formula & symmetry & theory & remark & ΔEf [eV per atom] & observed \\
\hline
monoclinic ordered Ge0.2Si0.8C & Cm, no. 8 & DFT (r2SCAN) & doubtful: it includes the strain energy of another functional's geometry & 0.64 & - \\
Ti2PtAl3 & P3m1 & MS-PBEl & - & -0.37 & - \\
tetragonal PbSiS4 & I-4, no. 82 & DFT (r2SCAN) & - & -0.44 & - \\
cubic BiNaK2 & F-43m, no. 216 & DFT (LDA) & - & -0.44 & - \\
orthorhombic ordered Cs0.5Na0.5AuF4 & Imm2, no. 44 & DFT (LDA) & doubtful: it includes the strain energy of another functional's geometry & -1.83 & - \\
orthorhombic indium monotelluride & Pnnm, no. 58 & DFT (r2SCAN) & doubtful: it relaxed to a cell whose proportions differ from the given one's by over 8% & -0.41 & InTe (I4/mcm): formation enthalpy -71.2 kJ/mol (298.15 K, direct synthesis in a calorimetric bomb) \\
orthorhombic ZnAsP & I2_12_12_1, no. 24 & DFT (LDA) & - & -0.09 & - \\
rhombohedral Al2GaB2As5 & R3m, no. 160 & DFT (r2SCAN) & - & -0.18 & - \\